Computed values

Ag2InN2I (space group I-4m2); DFT (PBE); density of states within about 0.2 eV of the Fermi level 0.319 states/eV per atom
Be12Ta (space group I4/mmm); DFT (PBEsol); density of states within about 0.4 eV of the Fermi level 0.190 states/eV per atom
HgAsSe2 (space group R-3m), at the lattice parameters of HgSbSe2; WC; density of states within about 0.2 eV of the Fermi level 0.476 states/eV per atom; mean Fermi velocity 7.210 10⁵ m/s
AgIn3O2 (space group R-3m); DFT (PBEsol); lowest optical phonon at the zone centre (negative if imaginary) -81.29 cm⁻¹
Ni3Fe (space group Pmmn), (001) in-plane biaxial strain of +3%; DFT (PBE); volume 11.5 Å³ per atom [measured: unstrained Ni3Fe (Pm-3m): volume = 11.14 Å³/atom (diffraction)]
α-manganese telluride (space group P63/mmc), -0.5% [1-100] uniaxial strain; DFT (PBE) (remark: doubtful); density of states within about 0.2 eV of the Fermi level 0.168 states/eV per atom
NaPSeTe (space group R3m); DFT (PBEsol); mean electron mass 0.13 electron masses
Li2TaNbO6 (space group Amm2); DFT (PBEsol); longest distance from Nb to its first shell of neighbours 1.976 Å
Ru2RhCo (space group Pmm2); vdW-DF-C09; net moment 0.00 μB per atom
vacancy-ordered double perovskite Rb2SnBr6 (space group Fm-3m); GW (G0W0 from PBE); calculated band gap 3.06 eV
antiperovskite Sm3InN, -0.75% [001] uniaxial strain; DFT (PBE); density of states within about 0.2 eV of the Fermi level 3.936 states/eV per atom; spin polarisation near the Fermi level 75.28 %; largest spin moment on one atom 5.410 μB; energy relative to the unstrained cell 0.387 meV/atom; uniaxial stress, positive in tension -0.621 GPa
B1 cadmium telluride; DFT (PBE); density 6.927 g/cm³; mean distance to the nearest neighbour 3.064 Å; lattice constant a 6.128 Å; mean distance from the Cd site to its 6 nearest neighbours 3.064 Å [measured: CdTe (F-43m): density = 5.85 g/cm³ (polycrystal, hot-pressed)]
Ga4SeS3 (space group P3m1); PET-OMat-S+D3(BJ) (machine-learned potential); volume 22.2 Å³ per atom
RbBiF4 (space group R-3m); r2SCAN meta-GGA (remark: without LO-TO splitting); top optical phonon 430 cm⁻¹
hexagonal tungsten(VI) oxide (space group P6/mmm); MACE-MPA-0 (machine-learned potential); bulk modulus 163 GPa [measured: WO3 (P21/c): bulk modulus = 27 GPa]
LuTa3O9 (space group P21/m); r2SCAN meta-GGA; shortest distance from Lu to its first shell of neighbours 2.272 Å; longest distance from Lu to its first shell of neighbours 2.491 Å
Zr2CTe (space group P63/mmc); DFT (PBEsol); energy of formation -1.02 eV per atom
Mg5Se2Te3 (space group R3m); DFT (PBE); volume 31.3 Å³ per atom
tin disulfide (SnS2) (space group Fd-3m); HSE06@PBE; calculated band gap 1.94 eV [measured: SnS2 (P-3m1): band gap = 2.28 eV (single crystal, 300 K, indirect, XPS and IPES)]
Bi2ScFeO6 (space group R3); DFT (PBE); volume 13.6 Å³ per atom
InSbTe3, 2D sheet, in-plane strain: -3%, biaxial; DFT (PBE); mean distance to the nearest neighbour 2.947 Å; height between the outermost atoms 7.478 Å; shortest distance from Te to its first shell of neighbours 2.903 Å; longest distance from Te to its first shell of neighbours 3.209 Å
KHg2 (space group Imma), +2.4% [100] uniaxial strain; PET-MAD-S 1.6 (machine-learned potential); energy relative to the unstrained cell 1.096 meV/atom; uniaxial stress, positive in tension 0.485 GPa
Al7CCl12 (space group R-3); DFT (PBE); density 2.354 g/cm³; mean distance to the nearest neighbour 2.338 Å; lattice constant a 13.33 Å; lattice constant c 8.612 Å; mean distance from the Al site to its 6 nearest neighbours 2.488 Å
Sn3Si5 (space group P-43m); DFT (PBE); mean electron mass 0.17 electron masses
CoAgCuAl (space group I-4m2), (001) in-plane biaxial strain of -2%; EAM (force field); energy relative to the unstrained cell 4.448 meV/atom; mean in-plane stress, positive in tension -2.537 GPa
K4SrSe2I2 (space group P4/mmm); PET-OMat-S (machine-learned potential); shear modulus (Hill average) 2.39 GPa; Young's modulus (Hill average) 6.71 GPa; elastic constant C11 14.44 GPa; elastic constant C12 13.28 GPa; elastic constant C13 8.00 GPa; elastic constant C33 14.79 GPa
Ta2CN (space group P4/nmm), (100) in-plane biaxial strain of +3%; DFT (PBE); density of states within about 0.2 eV of the Fermi level 0.403 states/eV per atom; energy relative to the unstrained cell 32.37 meV/atom; mean in-plane stress, positive in tension 15.01 GPa
Ga3AlP2As2 (space group Amm2), +1.2% uniaxial strain along [010]; r2SCAN meta-GGA; calculated smallest direct gap 1.440 eV
TaNbN2 (space group Pmma), -0.5% [010] uniaxial strain; DFT (PBE); volume 10.7 Å³ per atom
mercury dihydride (HgH2) (space group P42/mnm); DFT-LDA; shear modulus (Hill average) 9.17 GPa; Young's modulus (Hill average) 24.35 GPa; elastic constant C11 27.23 GPa; elastic constant C12 22.53 GPa; elastic constant C13 18.15 GPa
CdZnO2 (space group P3m1), (0001) in-plane biaxial strain of +1.5%; DFT (PBE); lowest optical phonon at the zone centre (negative if imaginary) 70.08 cm⁻¹
SnSi3C4 (space group R3m); GFN1-xTB (tight binding); volume 12.8 Å³ per atom